In5AlSb6 (space group Cm) by DFT-PBE => bulk modulus 38 GPa
niobium oxide diiodide (space group C2), 2D form, 2 layers thick by PBE+D3(BJ) => computed band gap 0.79 eV [measured: NbOI2 (C2): optical gap 1.74 eV (nanostructure, 100 nm, optical absorption)]
(100) ZrTiSi2 surface (space group Pmn2_1), 7.4 Å thin film by DFT (LDA) => work function 3.98 eV
cubic CaTiO3 (space group Pm-3m) by DFT-PBEsol => shear modulus (Hill average) 110.9 GPa, Young's modulus (Hill average) 278.6 GPa, elastic constant C11 367.2 GPa, elastic constant C12 101.7 GPa, elastic constant C44 98.33 GPa, Poisson's ratio (Hill average) 0.256 [measured: CaTiO3 (perovskite, Pnma): shear modulus 104 GPa, Poisson's ratio 0.25]
MoSi2-type FeAl2, O_i× center, cell size N_atoms = 27 by DFT-PBE => computed gap between filled and empty levels 0.000 eV
Co4GeSi3 (space group R3), In_Ge center, 1 in every 4 substituted by DFT-PBE (remark: doubtful: it includes the strain energy of another functional's geometry) => substitution energy 1.57 eV
Al3InGa2Sb6 (space group P1) by PET-OMAD-S (machine-learned potential) => formation energy -0.10 eV/atom
L12 LaSn3 (space group Pm-3m), neutral Sn vacancy, 32-atom cell by DFT-PBE => density of states within about 0.4 eV of the Fermi level 0.492 states/eV per atom
NaSi2 (space group P4132), (001) surface, 6.4 Å film by rSCAN (remark: doubtful: it includes the strain energy of another functional's geometry) => surface energy 0.62 J/m2
SiAl2 (space group P-3m1) by LDA (VWN) => density of states within about 0.2 eV of the Fermi level 0.403 states/eV per atom, mean Fermi velocity 13.63 10⁵ m/s
In2SeS (space group Cm), 2D form, 1 monolayer by PET-OMat-S+D3(BJ) (machine-learned potential) => cleavage energy 0.30 J/m2
Ge5SiN8 (space group Pm) by DFT-PBEsol => lattice constant a 7.973 Å, lattice constant b 3.054 Å, lattice constant c 7.989 Å, β of the conventional cell 119.9 °
2H-zinc sulphide by DFT-PBEsol => volume 19.2 Å³/atom [measured: volume 19.81 Å³/atom (diffraction)]
ilmenite zinc metastannate, In_Sn center, 1 in every 8 substituted by DFT-PBE => substitution energy 2.04 eV
HfZrSe2S2, 2D form by LAK => electron affinity 5.16 eV
Janus SnSSe (space group P3m1), sheet, 3 layers by DFT-r2SCAN (remark: doubtful) => electron affinity 5.07 eV
W2S3Te (space group Pmc2_1), 2D form, 1 monolayer by r2SCAN+D3(BJ) => computed band gap 1.69 eV
InCuGa2O4 (space group P-6m2), Cd_Ga center, 1 in every 8 substituted by DFT-r2SCAN => computed gap between filled and empty levels 0.000 eV
Sn4Ge2Se3Te3 (space group Pm), V_Ge× center (next to 1 Se and 5 Te), relative to the pure elements, supercell of 24 atoms by DFT-r2SCAN => formation energy 0.15 eV
(110) Nb2WMo2 surface (space group C2/m), 4.2 Å thin film by DFT-PBEsol => mean distance to the nearest neighbour 2.476 Å, distance between the film's outermost nuclei 2.800 Å, shortest distance between two atoms 2.455 Å
tetragonal tungsten disilicide by PW91 => density of states within about 0.4 eV of the Fermi level 0.138 states/eV per atom
(0001) corundum-type indium(III) oxide surface (space group R-3c), 14.5 Å thin film by HSE06@PBE => computed band gap 2.68 eV [measured: bulk In2O3 (corundum type, R-3c): band gap 3.0 eV (approximate)]
CaAg, thin film exposing the (001) face, approximately 14 Å thick, with Zn on the outermost Ag sites by PBEsol+D3(BJ) => density of states within about 0.2 eV of the Fermi level 0.711 states/eV per atom
(11-20) InGa4Sb5 surface (space group R3m), 4.5 Å thin film by SevenNet-l3i5 (machine-learned potential) => surface energy 0.33 J/m2
stannite CuZn2GaS4 by DFT-PBEsol => formation energy -0.71 eV/atom
(11-20) CuPt-ordered Ga2PAs surface, 8.0 Å thin film by DFT-PBE => surface energy 0.62 J/m2
RuNiCu3 (space group I4mm) by DFT-PBEsol => density of states within about 0.2 eV of the Fermi level 1.000 states/eV per atom
Ge3Si5 (space group R3m) by DFT-PBE => lattice constant a 3.946 Å, lattice constant c 38.59 Å
layered hexagonal aluminum nitride (space group P6_3/mmc) by PBE+D3(BJ) (remark: doubtful: it includes the strain energy of another functional's geometry) => formation energy -1.40 eV/atom [measured: AlN (hexagonal, P63mc): formation enthalpy -318 kJ/mol (298.15 K)]
WMoS4 (space group P-3m1), Br substituting for S (site 3 of 4), 1 in 32 by DFT (LDA) (remark: doubtful: it includes the strain energy of another functional's geometry) => substitution energy 1.76 eV
GaNbO4 (space group C2/m), (100) surface, 11.9 Å film by RPBE => electron affinity 4.23 eV
ZnHgSTe (space group P3m1), (11-20) surface, 6.5 Å film by DFT-r2SCAN => surface energy 0.23 J/m2